Calculated properties

crystal & space group & system & functional & result & lab value \\
\hline
Pt2CuAl & Pmmm & - & HSE06 & lowest optical phonon at the zone centre (negative if imaginary) 89.41 cm⁻¹ & - \\
YMgAl4 & F-43m & - & MACE-MPA-0 (machine-learned potential) & lowest optical phonon at the zone centre (negative if imaginary) 138.3 cm⁻¹ & - \\
AgAuS2 & C2/m & - & PBEsol & lowest optical phonon at the zone centre (negative if imaginary) 39.72 cm⁻¹ & - \\
Sr2AlTaO6 & Fm-3m & on the lattice of Ba2AlTaO6 & PBEsol & lowest optical phonon at the zone centre (negative if imaginary) 22.43 cm⁻¹; mean electronic relative permittivity 4.381; long-wavelength refractive index (mean over directions) 2.093; birefringence (extraordinary less ordinary index) 0.000 & - \\
Cs2SiP2 & Ibam & - & r²SCAN & lowest optical phonon at the zone centre (negative if imaginary) 37.89 cm⁻¹; mean electronic relative permittivity 5.095; long-wavelength refractive index (mean over directions) 2.257 & - \\
CsCl-type NiAl & - & uniaxially strained by +2% along [110], zero transverse strain & HSE06 & lowest optical phonon at the zone centre (negative if imaginary) 266.4 cm⁻¹ & - \\
2H-WSe2 & - & - & rVV10 & lowest optical phonon at the zone centre (negative if imaginary) 20.43 cm⁻¹; mean lattice thermal conductivity at 300 K 31.05 W/(m K); lattice thermal conductivity across the c axis at 300 K 45.25 W/(m K); lattice thermal conductivity along the c axis at 300 K 2.658 W/(m K); mean lattice thermal conductivity at 300 K with a single isotope of each element 33.15 W/(m K) & thermal conductivity = 2.2 W/(m K) (along c, 295 K, time-domain thermoreflectance), thermal conductivity = 40 W/(m K) (in the basal plane, 295 K, time-domain thermoreflectance) \\
Hf3B4 & Immm & - & PET-OMAD-S (machine-learned potential) & lowest optical phonon at the zone centre (negative if imaginary) 132.7 cm⁻¹ & - \\